{"compound": "PbCu2O2", "space_group": "C2/c", "method": "HSE06", "calculated least direct gap [eV]": 1.67, "measured": "band gap 1.7 eV (powder, optical measurement)"}
{"compound": "Ba3Si6O9N4", "space_group": "P3", "method": "HSE06", "calculated least direct gap [eV]": 6.33, "calculated band gap with spin-orbit coupling [eV]": 6.05}
{"compound": "In5As3S3", "space_group": "Cm", "method": "HSE06", "calculated least direct gap [eV]": 1.44}
{"compound": "LN-type ZnTiO3", "method": "r2SCAN+U", "calculated least direct gap [eV]": 3.39, "measured": "ZnTiO3 (R-3): band gap 3.1 eV"}
{"compound": "SrB2O4", "space_group": "Pbcn", "method": "r²SCAN", "calculated least direct gap [eV]": 5.74, "calculated band gap with spin-orbit coupling [eV]": 5.64}
{"compound": "ordered InSb0.75P0.25", "space_group": "I-42m", "method": "HSE06", "calculated least direct gap [eV]": 0.45, "density [g/cm³]": 5.48, "energy above competing phases [meV/atom]": 25}
{"compound": "wurtz-stannite Ag2CdSiS4", "method": "HSE06", "calculated least direct gap [eV]": 2.21, "measured": "band gap 2.56 eV (powder, diffuse reflectance)"}
{"compound": "Ba2CaUO6", "space_group": "P21/c", "method": "HSE06", "calculated least direct gap [eV]": 4.15, "calculated band gap with spin-orbit coupling [eV]": 3.81}
{"compound": "Cs3AuSi4", "space_group": "Pmmn", "method": "r²SCAN", "calculated least direct gap [eV]": 1.15}
{"compound": "GdScO3", "space_group": "Pnma", "method": "HSE06", "calculated least direct gap [eV]": 6.19, "calculated band gap with spin-orbit coupling [eV]": 6.16}
{"compound": "Dy2Se3", "space_group": "Pnma", "method": "HSE06+D3", "remark": "4f levels left out", "calculated least direct gap [eV]": 0.78}
{"compound": "Zn5TeSe4", "space_group": "I-4", "method": "HSE06", "calculated least direct gap [eV]": 2.38}
{"compound": "wurtzite MgTe", "space_group": "P63mc", "method": "HSEsol", "calculated least direct gap [eV]": 3.28, "calculated band gap with spin-orbit coupling [eV]": 3.00, "density [g/cm³]": 3.81, "energy above competing phases [meV/atom]": -475, "measured": "band gap 3.49 eV (β, wurtzite, direct), density 3.85 g/cm³ (wurtzite)"}
{"compound": "Ge2Te3", "space_group": "C2", "method": "HSE06", "calculated least direct gap [eV]": 1.53}
{"compound": "rock-salt MgS", "space_group": "Fm-3m", "method": "HSE06", "calculated least direct gap [eV]": 4.86, "density [g/cm³]": 2.67, "energy above competing phases [meV/atom]": -801, "measured": "density 2.7 g/cm³"}
{"compound": "Ga2AlAsSe3", "space_group": "Cm", "method": "HSE06", "calculated least direct gap [eV]": 1.39}